First-principles data

## monoclinic GaNb5 (No. 10), -0.75% uniaxial strain along [100]
MACE-MPA-0 (machine-learned potential) results
average volume per atom: 18 Å^3/atom

## orthorhombic AgMgO2 (No. 65)
SG4 results
average volume per atom: 11 Å^3/atom

## tetragonal CuHfSc2 (No. 123), -0.5% uniaxial strain along [001]
PBEsol results
average volume per atom: 19 Å^3/atom

## monoclinic SnCa2GeSe4 (No. 10)
LDA results
average volume per atom: 24 Å^3/atom

## orthorhombic InAuCu (No. 74)
PET-OMat-S (machine-learned potential) results
average volume per atom: 20 Å^3/atom

## orthorhombic GaV (No. 63)
r2SCAN results
average volume per atom: 14 Å^3/atom

## Ag4RhNi (I422)
PET-OMat-S (machine-learned potential) results
average volume per atom: 17 Å^3/atom

## tetragonal GaRu2W (No. 123)
HSE06 results
average volume per atom: 14 Å^3/atom

## MgHg4S4Se (R3m)
PBEsol+D3(BJ) results
average volume per atom: 25 Å^3/atom

## Mg2HgZn3Se6 (P3m1)
HSE06 results
average volume per atom: 25 Å^3/atom

## ZnVO3 (Cmcm)
SOGGA results
average volume per atom: 14 Å^3/atom

## tetragonal NiAuFe (No. 107)
BLYP results
average volume per atom: 15 Å^3/atom

## orthorhombic HOF (No. 19)
HSE06+D3 results
remark: doubtful: two programs disagree under rVV10
average volume per atom: 10 Å^3/atom

## SnO2 (I4/m)
SOGGA results
average volume per atom: 15 Å^3/atom
observed: SnO2 (P42/mnm): volume 11.91 Å³/atom (diffraction)

## orthorhombic SnIn2Ca3 (No. 65)
PBEsol results
average volume per atom: 27 Å^3/atom

## B19 AuCd
r2SCAN results
average volume per atom: 19 Å^3/atom
observed: volume 18.27 Å³/atom (diffraction)

## rhombohedral Hg7S5Te2 (No. 160)
r2SCAN results
average volume per atom: 29 Å^3/atom

## tetragonal Pt3Mo (No. 139)
EAM (force field) results
average volume per atom: 15 Å^3/atom

## monoclinic Y2C3N6 (No. 12)
SevenNet-0 (machine-learned potential) results
average volume per atom: 13 Å^3/atom

## Au2SiTe3 (Cmc21)
SCAN+rVV10 results
average volume per atom: 30 Å^3/atom

## monoclinic Bi3Y3La3Te2Se (No. 8), at 4 GPa
HISS results
average volume per atom: 30 Å^3/atom

## orthorhombic Hg3Cd2S3Se2 (No. 44)
Stillinger-Weber (force field) results
average volume per atom: 26 Å^3/atom

## rhombohedral NaSbTe2 (No. 160)
PBEsol results
average volume per atom: 31 Å^3/atom

## tetragonal Pd2LaMgLi (No. 119), +0.8% uniaxial strain along [100]
r²SCAN+SOC results
average volume per atom: 20 Å^3/atom